1. Pb2CdSn3Te6 (space group P4/mmm): PBEsol mean atomic volume 31.0 Å3/atom
2. ZrNb7N8 (space group Cmmm): PET-OMAD-S (machine-learned potential) mean atomic volume 10.6 Å3/atom
3. ZrPtS4 (space group P2/m): PET-MAD-S 1.6+D3(BJ) (machine-learned potential) mean atomic volume 20.8 Å3/atom
4. Cu3Au5 (space group I4/mmm), -0.8% uniaxial strain along [110]: PBEsol mean atomic volume 15.0 Å3/atom
5. antifluorite lithium telluride, at 1 gigapascals: r2SCAN mean atomic volume 22.1 Å3/atom; vs experiment: Li2Te (Fm-3m) at ambient pressure: volume = 22.93 Å³/atom (diffraction)
6. WSTe (space group P-6m2): PBE+D3(BJ) mean atomic volume 20.5 Å3/atom
7. BaAl2RuO6 (space group R32): PBEsol mean atomic volume 11.0 Å3/atom
8. Ag3Cu2NiSn2 (space group R3m): SevenNet-l3i5 (machine-learned potential) mean atomic volume 16.8 Å3/atom
9. Mg10GeBi (space group C2): PBE+D3(BJ) mean atomic volume 21.7 Å3/atom
10. Si2CGe (space group Pmn21): MACE-MPA-0 (machine-learned potential) (remark: doubtful: it relaxed to a cell whose proportions differ from the given one's by over 8%) mean atomic volume 14.7 Å3/atom
11. GaP (gallium phosphide) (space group R-3m), -0.75% biaxial strain parallel to (0001): PBE mean atomic volume 20.9 Å3/atom; vs experiment: unstrained GaP (F-43m): volume = 20.24 Å³/atom (diffraction)
12. V4GaS8 (space group F-43m): CHGNet 0.3.0 (machine-learned potential) mean atomic volume 17.6 Å3/atom; vs experiment: volume = 17.34 Å³/atom (diffraction)
13. RuCoPdSi6 (space group I4mm), +2.4% biaxial strain parallel to (110): PBE mean atomic volume 14.9 Å3/atom
14. antiperovskite MgCNi3: PBEsol mean atomic volume 10.8 Å3/atom
15. ZnAl2CGe (space group P3m1): PBE mean atomic volume 17.0 Å3/atom
16. TiMoRuCo (space group Pmmm): PBE mean atomic volume 14.0 Å3/atom
17. RbLiAu2 (space group P4/mmm), at 8 GPa: PBEsol mean atomic volume 18.3 Å3/atom
18. alpha-AuTi3: PET-OMAD-S (machine-learned potential) mean atomic volume 16.2 Å3/atom; vs experiment: volume = 17.83 Å³/atom (diffraction)
19. wurtzite mercury selenide: Stillinger-Weber (force field) mean atomic volume 28.1 Å3/atom; vs experiment: HgSe (F-43m): volume = 27.98 Å³/atom (diffraction)
20. Na (sodium) (space group Im-3m): PBE mean atomic volume 37.0 Å3/atom; vs experiment: volume = 37.71 Å³/atom (5 K, diffraction)
21. BaAg2TiSe4 (space group I222), -2% biaxial strain parallel to (001): PET-MAD-S 1.6 (machine-learned potential) mean atomic volume 26.7 Å3/atom
22. Sn4SiGe3 (space group P3m1), +3% biaxial strain parallel to (0001): PET-MAD-S 1.6 (machine-learned potential) mean atomic volume 30.0 Å3/atom
23. NbAl (space group Cmmm): PBE mean atomic volume 16.8 Å3/atom
24. GaB5N3Sb3 (space group P3m1), at 4.5 gigapascals: r²SCAN+rVV10 mean atomic volume 11.8 Å3/atom